- TiSi3C4 [Amm2]: GGA-PBEsol average volume per atom 11.0 Å³ per atom
- B2 MnPd: HSE (remark: not the ground state) average volume per atom 15.6 Å³ per atom [experiment: volume 15.63 Å³/atom (diffraction)]
- Zr2O [P42/mnm]: OFR2 electronic density of states near the Fermi level (within about 0.2 eV) 0.510 states/eV per atom
- Ga4SnO8 [C2/m]: HSE computed lowest direct bandgap 4.078 eV
- HfSn2S4Se2 [P-3m1, #164]: BEEF-vdW computed Eg 0.85 eV
- Sn5GeAs6 [Cm, #8]: rVV10 lowest optical phonon frequency at Γ (imaginary shown as negative) 41.42 cm⁻¹
- BaMn2Bi2 [I4/mmm, #139], at 1 GPa: BEEF-vdW maximum atom-resolved spin moment 3.933 μ_B [experiment: BaMn2Bi2 (I4/mmm): ordered moment 3.83 μB (for Mn, at 4 K, by neutron diffraction, on a single crystal)]
- BAl4PSb4 [R3m, #160]: MS-PBEl formation energy per atom -0.04 eV per atom